DFT results

Calculations on Ta2Ir2AlSb (110) in I-42d (4.3 Å film) with LDA (remark: doubtful: it includes the strain energy of another functional's geometry) yield a surface energy of 2.3 J/m2.

With HSE06, we obtain for the (110) surface of Ga2GeBi in I-42d (10.6 Å film) (remark: doubtful: it includes the strain energy of another functional's geometry) a surface energy of 0.4 J/m2.

With GGA-PBEsol, we obtain for cubic spinel zinc germanate a volume of 10 Å³/atom. In experiments on Zn2GeO4 (R-3), the volume is 13.41 Å³/atom (diffraction).

With PET-OMat-S (machine-learned potential), we obtain for Pt2Pd2Sn in C2/m an energy of formation of -0.3 eV/atom.

Calculations on a neutral V_Pd center in UPd2S4 in C2/c (28-atom cell) with TPSSh (remark: doubtful) yield a calculated widest gap near the Fermi level of 0.607 eV and a calculated gap between filled and empty levels of 0.607 eV.

Calculations on the (110) surface of InGaBi2 in C2/m (12.8 Å film) with r²SCAN yield a calculated band gap of 0.0 eV.

With PET-OMAD-S (machine-learned potential), we obtain for Te substituting for P in HfTiAsP in P63mc (1 in 8) a substitution energy of 2.3 eV.

Calculations on Ca3Mg2Ag in C2/m with r²SCAN yield a density of states within about 0.4 eV of the Fermi level of 0.737 states/eV per atom.

Calculations on a neutral V_N center (next to 1 Al and 5 Sc) in YSc4AlN6 in Pm (24-atom cell, from the pure elements) with rev-vdW-DF2 (remark: doubtful: it includes the strain energy of another functional's geometry) yield a defect formation energy of 3.7 eV.

With PBEsol+SOC, we obtain for Li3UO4 in I4/mmm (remark: doubtful: the moment doesn't fit the electron count, so bands are partly filled on this k-mesh) a largest spin moment on one atom of 0.889 μB and a largest orbital moment on one atom, in size of 1.171 μB.

Calculations on PdTl2BrCl5 in I4mm with r²SCAN yield a volume of 27 Å³/atom.

Calculations on the (010) surface of Cs2BaCd2O4 in C2/m (5.9 Å film) with r²SCAN yield a calculated smallest direct gap of 2.149 eV.

Calculations on a neutral Hg_Cd center in ordered Cd0.5Hg0.5S0.5Se0.5 in Pmn21 (32-atom cell, from the pure elements) with HSE06 yield a defect formation energy of 1.0 eV.

Calculations on CoRhTe2Br2 in Pm with r²SCAN+rVV10 yield a shear modulus (Hill average) of 18.01 GPa, a Young's modulus (Hill average) of 45.93 GPa, an energy of mixing from CoTeBr and RhTeBr in the R3m structure of 6.577 meV/atom and a Poisson's ratio (Hill average) of 0.275.

With LDA, we obtain for Sr2Ir2CuSi3 (010) in Amm2 (10.5 Å film) (remark: doubtful: it includes the strain energy of another functional's geometry) a surface energy of 1.6 J/m2.

Calculations on KMgSbCl6 in P312 with r²SCAN yield a volume of 30 Å³/atom.

Calculations on CaNi4Sb2 (100) in P42/mnm (11.3 Å film) with HSE06 yield a calculated band gap of 0.0 eV.

Calculations on YLuGe2O7 in C2 with mBEEF yield an energy of formation of -2.9 eV/atom.

With optPBE-vdW, we obtain for As substituting for S in Al2SSe2 in I41md (1 in 6) a calculated gap between filled and empty levels of 0.603 eV.

With OFR2, we obtain for MgCu2O3 in Pmmn a density of states within about 0.4 eV of the Fermi level of 0.350 states/eV per atom.

Calculations on a Si_Bi center in a sheet of SrBiSe2F (1 in 4) with optPBE-vdW (remark: doubtful: the moment doesn't fit the electron count, so bands are partly filled on this k-mesh) yield a net spin moment of the cell of 0.869 μB and a largest spin moment on one atom of 0.189 μB.

With PET-OMAD-S (machine-learned potential), we obtain for ordered W0.25Mo0.75Ru (11-20) in P-6m2 (5.5 Å film) a surface energy of 2.9 J/m2.

Calculations on the (11-20) surface of Nb4C2SiGe in P-6m2 (4.8 Å film) with HSE06 yield a calculated band gap of 0.0 eV.

With r²SCAN+D3(BJ), we obtain for Ti2NbSn (110) in Ama2 (10.7 Å film) a surface energy of 2.2 J/m2.